With DFT-r2SCAN, we obtain for ZrTi₂Si₃ in I4/mmm (on the lattice of ZrPd2Si3) a mean nearest-neighbour (NN) spacing of 2.430 angstrom and an average distance from the Ti site to its first coordination shell of 2.397 angstrom.
Calculations on Mg₃Zn₄Te₇ in Cm (on the lattice of Cd3Zn4Te7) with SevenNet-l3i5 (machine-learned potential) yield a modulus of rigidity (Hill average) of 16.39 GPa, a Hill Young's modulus EH of 42.68 GPa, a Hill-averaged Poisson ratio of 0.302, a longitudinal sound speed in the polycrystalline material of 3.582 km/s, a polycrystalline transverse sound velocity of 1.909 km/s and a Debye characteristic temperature from elastic data of 199.2 K.
With DFT (LDA), we obtain for Cs2Ba2AsSb in P4mm a volume per atom of 44.5 A^3/atom.
Calculations on BiNiO₃ in Pm3̄m with RPA@r2SCAN yield a relative energy vs. the R3̄c polymorph of 93.61 meV per atom.
Calculations on C₄H₄O₂ in P1̄ with r2SCAN+D3(BJ) (remark: doubtful) yield a hole effective mass (harmonic mean over directions) of 3.321 mₑ.
With DFT-r2SCAN, we obtain for Ag₂CuAsSe₄ in Ama2 (remark: doubtful: it includes the strain energy of another functional's geometry) a total energy with respect to the I4̄-ordered phase of 68.45 meV per atom.
Calculations on SrMoPO₂ in P4/mmm (at 12 GPa) with optB86b-vdW+U yield an average DOS within approximately ±0.2 eV of the Fermi level of 0.292 states/eV per atom.
Calculations on SrIn₂O₄ in Ama2 with DFT-HSE06 yield a calculated Eg of 2.81 eV. Experimentally, SrIn2O4 (tunnel structure, Pnma) has a band gap of 3.6 eV.
With rMS-RPBEl, we obtain for Ta in Fd3̄m a calculated Eg of 0.00 eV. As measured, Ta (Im-3m) has a band gap of 0 eV (a metal, no gap).
With MACE-MPA-0 (machine-learned potential), we obtain for Zn₂SeO in P4̄m2 a bulk elastic modulus of 80 GPa.
Calculations on CrRh₂ in I4/mmm with DFT-HSE06 yield a volume per atom of 12.8 A^3/atom.
Calculations on Hf₅Ag₃ in P4/mmm with DFT-r2SCAN yield an average DOS within approximately ±0.2 eV of the Fermi level of 0.583 states/eV per atom.